[MEAM (force field)] Co3Cu intermetallic (I4/mmm): volume = 11.4 A^3/atom
[DFT (LDA)] GeSb2Se2Te2 (Imm2): computed electronic band gap = 0.00 eV
[DFT (PBEsol)] SbInSe2Te, sheet, +2% biaxial strain in its plane (remark: without LO-TO splitting): top zone-centre optical mode = 182 1/cm
[LAK] PbSnSSe (P4/mmm), -1% uniaxial strain along [110]: elastic strain energy = 1.026 meV per atom, longitudinal stress in uniaxial tension (+) or compression (−) = -1.159 GPa
[DFT (PBE)] bismuth aluminum selenide (BiAlSe3) (R3c): lowest zone-center optical phonon frequency (negative if imaginary) = 48.12 1/cm
[DFT (PBE)] HfZrO4 (Cmmm): energy difference ΔE with respect to the C2/m phase = -40.19 meV per atom
[DFT (PBEsol)] B13N2 (R-3m): volume = 7.1 A^3/atom; vs experiment: volume 7.00 Å³/atom (297 K, diffraction)
[DFT (PBE)] Ge2C (P-3m1), using the Si2C cell parameters: mean NN distance = 2.029 angstrom, d_avg (Ge site to first-shell neighbours) = 2.219 angstrom
[DFT (PBEsol)] Hg-1223 (HgBa2Ca2Cu3O8): unit cell dimension a = 3.836 angstrom, cell length c = 15.87 angstrom, ρ_calc = 6.213 g/cm3, mean NN distance = 2.098 angstrom; vs experiment: a = 3.853, c = 15.818 Å (tetragonal, oxygen content 8+delta)
[optB86b-vdW] Sc2GaAl intermetallic (Cmmm): near-Fermi-level density of states (DOS, window half-width ≈ 0.2 eV) = 0.594 states/eV per atom, avg. Fermi velocity vF = 3.108 10⁵ m/s
[DFT (PBE)] scandium platinum silicide (Sc2Pt3Si2) (Pbam), (010) in-plane biaxial strain of +2.25%: unit cell dimension a = 6.559 angstrom, unit-cell edge length b = 8.611 angstrom, cell length c = 4.159 angstrom, ρ_calc = 10.34 g/cm3, mean NN distance = 2.553 angstrom, minimum first-shell distance around Pt = 2.412 angstrom; vs experiment: Sc2Pt3Si2 (Pbam): a = 6.349, b = 8.68, c = 4.032 Å (298 K, diffraction, on the paper's own axes)
[DFT (PBE)] RhAg2Cu2Al5 intermetallic (Cm), +3% [001]/[010] shear strain: mean NN distance = 2.532 angstrom, minimum first-shell distance around Ag = 2.611 angstrom, maximum first-shell bond length around silver = 2.930 angstrom
[DFT (PBEsol)] Ni4GeSi (P-6m2), at 5 GPa: volume = 10.8 A^3/atom
[DFT (r2SCAN)] V4CN3 (P3m1): near-Fermi-level density of states (DOS, window half-width ≈ 0.2 eV) = 0.685 states/eV per atom
[DFT (PBEsol)] ScGaN2 (R-3m): lowest zone-center optical phonon frequency (negative if imaginary) = 135.5 1/cm
[DFT (PBE)] manganese iron zinc carbide (Mn2FeZnC) (P4/mmm), +1.6% uniaxial deformation along [001], cell otherwise fixed: mean NN distance = 2.083 angstrom, minimum first-shell distance around C = 1.907 angstrom, maximum first-shell bond length around carbon = 1.940 angstrom